Ba2SrBi2 [Cmc21, orthorhombic] / r²SCAN+rVV10 / maximum phonon wavenumber 148 1/cm / highest zone-center longitudinal optical phonon frequency 148 1/cm / phonon band center 74 1/cm / Debye temperature from the first moment of the phonon density of states 142 K / widest phononic band gap 12 1/cm / ZPVE 13.8 meV/atom
Mg2ZnAs2 [P3m1] / r2SCAN / maximum phonon wavenumber 324 1/cm / highest zone-center longitudinal optical phonon frequency 317 1/cm / phonon band center 168 1/cm / Debye temperature from the first moment of the phonon density of states 323 K / widest phononic band gap 17 1/cm / ZPVE 31.3 meV/atom
Y3Co2Ge4 [C2/m] / r2SCAN / maximum phonon wavenumber 282 1/cm / phonon band center 161 1/cm / Debye temperature from the first moment of the phonon density of states 309 K / widest phononic band gap 8 1/cm / ZPVE 30.0 meV/atom / specific heat cv at 298 K 0.315 J g⁻¹ K⁻¹
ErCrTeO6 [P-31c] / r²SCAN+U / maximum phonon wavenumber 749 1/cm / phonon band center 397 1/cm / Debye temperature from the first moment of the phonon density of states 762 K / widest phononic band gap 64 1/cm / ZPVE 73.9 meV/atom / specific heat cv at 298 K 0.367 J g⁻¹ K⁻¹
Hg2OI [C2/c] / r²SCAN+rVV10 / maximum phonon wavenumber 531 1/cm / highest zone-center longitudinal optical phonon frequency 531 1/cm / phonon band center 152 1/cm / Debye temperature from the first moment of the phonon density of states 291 K / widest phononic band gap 91 1/cm / ZPVE 28.2 meV/atom
Tl2Ni(SO4)2·6H2O [P21/c] / r²SCAN+U / maximum phonon wavenumber 3524 1/cm / highest zone-center longitudinal optical phonon frequency 3524 1/cm / phonon band center 918 1/cm / Debye temperature from the first moment of the phonon density of states 1760 K / widest phononic band gap 1632 1/cm / ZPVE 170.7 meV/atom
Ca2Pd3O8 [R-3m, rhombohedral] / r2SCAN / maximum phonon wavenumber 667 1/cm / highest zone-center longitudinal optical phonon frequency 665 1/cm / phonon band center 384 1/cm / Debye temperature from the first moment of the phonon density of states 737 K / widest phononic band gap 18 1/cm / ZPVE 71.4 meV/atom
HoBi2O4Br [P4/mmm, tetragonal] / r2SCAN / maximum phonon wavenumber 587 1/cm / phonon band center 253 1/cm / Debye temperature from the first moment of the phonon density of states 485 K / widest phononic band gap 0 1/cm / ZPVE 47.0 meV/atom / specific heat cv at 298 K 0.235 J g⁻¹ K⁻¹
Ag3BiSe4 [C2/m, monoclinic] / r2SCAN / maximum phonon wavenumber 198 1/cm
Pr3Au3Bi4 [I-43d, cubic] / r²SCAN+rVV10 / maximum phonon wavenumber 140 1/cm / phonon band center 89 1/cm / Debye temperature from the first moment of the phonon density of states 170 K / widest phononic band gap 0 1/cm / ZPVE 16.5 meV/atom / specific heat cv at 298 K 0.133 J g⁻¹ K⁻¹
La3Au3Bi4 [I-43d, cubic] / r²SCAN+rVV10 / maximum phonon wavenumber 136 1/cm / highest zone-center longitudinal optical phonon frequency 134 1/cm / phonon band center 87 1/cm / Debye temperature from the first moment of the phonon density of states 167 K / widest phononic band gap 0 1/cm / ZPVE 16.2 meV/atom
EuBi2O4Br [P4/mmm, tetragonal] / r2SCAN / maximum phonon wavenumber 565 1/cm / phonon band center 245 1/cm / Debye temperature from the first moment of the phonon density of states 470 K / widest phononic band gap 30 1/cm / ZPVE 45.6 meV/atom / specific heat cv at 298 K 0.242 J g⁻¹ K⁻¹
SrCaMgSbP [Cmc21] / r²SCAN+rVV10 / maximum phonon wavenumber 346 1/cm / highest zone-center longitudinal optical phonon frequency 346 1/cm / phonon band center 168 1/cm / Debye temperature from the first moment of the phonon density of states 323 K / widest phononic band gap 0 1/cm / ZPVE 31.3 meV/atom
NiVO3 [P-1] / r²SCAN+U / maximum phonon wavenumber 805 1/cm / highest zone-center longitudinal optical phonon frequency 805 1/cm / phonon band center 381 1/cm / Debye temperature from the first moment of the phonon density of states 731 K / widest phononic band gap 0 1/cm / ZPVE 70.9 meV/atom
CaNb3O6 [Immm, orthorhombic] / r2SCAN (remark: may be too low, without LO-TO splitting) / maximum phonon wavenumber 668 1/cm
MnCo2Al3 [P4/mmm, tetragonal] / r2SCAN / maximum phonon wavenumber 418 1/cm / phonon band center 269 1/cm / Debye temperature from the first moment of the phonon density of states 516 K / widest phononic band gap 27 1/cm / ZPVE 50.0 meV/atom / specific heat cv at 298 K 0.509 J g⁻¹ K⁻¹
barium hydroxybromide [Pnma, orthorhombic] / r2SCAN / maximum phonon wavenumber 3789 1/cm / highest zone-center longitudinal optical phonon frequency 3789 1/cm / phonon band center 503 1/cm / Debye temperature from the first moment of the phonon density of states 965 K / widest phononic band gap 3220 1/cm / ZPVE 93.6 meV/atom
barium yttrium oxide [Fd-3m, cubic] / r2SCAN / maximum phonon wavenumber 565 1/cm / phonon band center 279 1/cm / Debye temperature from the first moment of the phonon density of states 536 K / widest phononic band gap 55 1/cm / ZPVE 51.9 meV/atom / specific heat cv at 298 K 0.388 J g⁻¹ K⁻¹
infinite-layer SrFeO2 / r²SCAN+U / maximum phonon wavenumber 651 1/cm / highest zone-center longitudinal optical phonon frequency 622 1/cm / phonon band center 266 1/cm / Debye temperature from the first moment of the phonon density of states 511 K / widest phononic band gap 0 1/cm / ZPVE 49.5 meV/atom
Pb2Bi2Se5 [P-3m1, trigonal] / r²SCAN+rVV10 / maximum phonon wavenumber 174 1/cm / phonon band center 95 1/cm / Debye temperature from the first moment of the phonon density of states 181 K / widest phononic band gap 0 1/cm / ZPVE 17.6 meV/atom / specific heat cv at 298 K 0.179 J g⁻¹ K⁻¹
C22H12MnO8 [P-1, triclinic] / r²SCAN+rVV10 / maximum phonon wavenumber 3206 1/cm / highest zone-center longitudinal optical phonon frequency 3206 1/cm / phonon band center 1019 1/cm / Debye temperature from the first moment of the phonon density of states 1955 K / widest phononic band gap 1208 1/cm / ZPVE 189.6 meV/atom
melilite-type Ho2Be2SiO7 / r2SCAN / maximum phonon wavenumber 1112 1/cm / highest zone-center longitudinal optical phonon frequency 1108 1/cm / phonon band center 483 1/cm / Debye temperature from the first moment of the phonon density of states 926 K / widest phononic band gap 56 1/cm / ZPVE 89.8 meV/atom
CoAlO3 [R-3] / r²SCAN+U / maximum phonon wavenumber 804 1/cm / highest zone-center longitudinal optical phonon frequency 804 1/cm / phonon band center 488 1/cm / Debye temperature from the first moment of the phonon density of states 936 K / widest phononic band gap 0 1/cm / ZPVE 90.7 meV/atom
Gd3NbO7 [Pnma, orthorhombic] / r2SCAN / maximum phonon wavenumber 877 1/cm / phonon band center 314 1/cm / Debye temperature from the first moment of the phonon density of states 603 K / widest phononic band gap 32 1/cm / ZPVE 58.4 meV/atom / specific heat cv at 298 K 0.326 J g⁻¹ K⁻¹
RhSbTe [P213, cubic] / r2SCAN / maximum phonon wavenumber 236 1/cm / highest zone-center longitudinal optical phonon frequency 236 1/cm / phonon band center 156 1/cm / Debye temperature from the first moment of the phonon density of states 299 K / widest phononic band gap 0 1/cm / ZPVE 29.0 meV/atom
Mg3Sb2 [P-3m1] / r²SCAN+rVV10 / maximum phonon wavenumber 305 1/cm / highest zone-center longitudinal optical phonon frequency 269 1/cm / phonon band center 155 1/cm / Debye temperature from the first moment of the phonon density of states 297 K / widest phononic band gap 0 1/cm / ZPVE 28.8 meV/atom; vs experimental value: Debye temperature 241 K (single crystal, calorimetric, T^3 term of low-temperature heat capacity)
In(SeO3)F [P-1] / r2SCAN / maximum phonon wavenumber 908 1/cm / highest zone-center longitudinal optical phonon frequency 907 1/cm / phonon band center 333 1/cm / Debye temperature from the first moment of the phonon density of states 638 K / widest phononic band gap 40 1/cm / ZPVE 61.9 meV/atom
Ni(H2PO4)2·2H2O [P21/c, monoclinic] / r²SCAN+U+rVV10 / maximum phonon wavenumber 3418 1/cm / highest zone-center longitudinal optical phonon frequency 3418 1/cm / phonon band center 934 1/cm / Debye temperature from the first moment of the phonon density of states 1792 K / widest phononic band gap 1078 1/cm / ZPVE 173.7 meV/atom
AlSiTe [R-3m, rhombohedral] / r²SCAN+rVV10 / maximum phonon wavenumber 487 1/cm / phonon band center 233 1/cm / Debye temperature from the first moment of the phonon density of states 447 K / widest phononic band gap 52 1/cm / ZPVE 43.3 meV/atom / specific heat cv at 298 K 0.360 J g⁻¹ K⁻¹
InAlTe3 [Cc, monoclinic] / r²SCAN+rVV10 / maximum phonon wavenumber 363 1/cm / highest zone-center longitudinal optical phonon frequency 362 1/cm / phonon band center 138 1/cm / Debye temperature from the first moment of the phonon density of states 264 K / widest phononic band gap 64 1/cm / ZPVE 25.6 meV/atom
LaCoGe2 [Cmcm, orthorhombic] / r2SCAN / maximum phonon wavenumber 269 1/cm / phonon band center 149 1/cm / Debye temperature from the first moment of the phonon density of states 285 K / widest phononic band gap 8 1/cm / ZPVE 27.6 meV/atom / specific heat cv at 298 K 0.277 J g⁻¹ K⁻¹
C12H24Cl2CuMn2N4O8 [P-1, triclinic] / r²SCAN+rVV10 / maximum phonon wavenumber 3433 1/cm / highest zone-center longitudinal optical phonon frequency 3433 1/cm / phonon band center 1116 1/cm / Debye temperature from the first moment of the phonon density of states 2142 K / widest phononic band gap 1332 1/cm / ZPVE 207.6 meV/atom